Mn2VS3 [P63/mcm] / r2SCAN+rVV10 / formation enthalpy: -1.2 eV per atom
CaEu3PdN2 [R3m] / r²SCAN / formation enthalpy: -0.9 eV per atom
UO2Cl [P21/m] / r2SCAN+rVV10 / formation enthalpy: -3.1 eV per atom; vs experiment: UO2Cl (phase not stated): formation enthalpy -1171.1 kJ/mol (298.15 K)
YZrI6 [P-62m] / r2SCAN+rVV10 / formation enthalpy: -1.4 eV per atom
Rb2CuF6 [I4/mmm] / PBE / formation enthalpy: -2.0 eV per atom
Tc3S2Br5 [R3] / r2SCAN+rVV10 / formation enthalpy: -0.6 eV per atom
EuGdAgS3 [C2/m] / r2SCAN+rVV10 / formation enthalpy: -1.8 eV per atom
CsNaCdTe2 [I-4m2] / r2SCAN+rVV10 / formation enthalpy: -1.0 eV per atom
(S4N4)(SF2)4 [I-4] / r2SCAN+D4 / formation enthalpy: -0.4 eV per atom
Li2TiVO4 [P2/m] / r2SCAN+U / formation enthalpy: -2.7 eV per atom
K2Ni(O2)2 [Immm] / r2SCAN+U / formation enthalpy: -0.9 eV per atom
Cs2CdGeI6 [R3m] / r²SCAN / formation enthalpy: -1.0 eV per atom
CaBe(CO3)2 [Ibam] / HSE06 / formation enthalpy: -2.2 eV per atom
Cu2FeSnSe4 [I-42m] / r²SCAN / formation enthalpy: -0.4 eV per atom; vs experiment: formation enthalpy -254 kJ/mol (298.15 K, calorimetry of direct synthesis from the elements)
K4BaO3 [Cm] / r²SCAN / formation enthalpy: -1.5 eV per atom
NaAgSe [P63mc] / r²SCAN / formation enthalpy: -0.7 eV per atom
CeMg5As4 [C2/m] / PBE / formation enthalpy: -0.7 eV per atom
CsVMoCl6 [P3m1] / PBE / formation enthalpy: -1.3 eV per atom
Na3Lu4AgO8 [R-3m] / HSE06 / formation enthalpy: -2.7 eV per atom
NaLiSrFeN2 [P-4n2] / r²SCAN / formation enthalpy: -0.3 eV per atom
LaMgRh3Si [P-6m2] / r²SCAN / formation enthalpy: -0.8 eV per atom
Sr3Bi2Fe2O9 [Imm2] / r²SCAN / formation enthalpy: -2.1 eV per atom
CaThPd6 [Fm-3m] / r²SCAN / formation enthalpy: -0.8 eV per atom
Ba3SrB8O16 [Pnc2] / r2SCAN+rVV10 / formation enthalpy: -2.9 eV per atom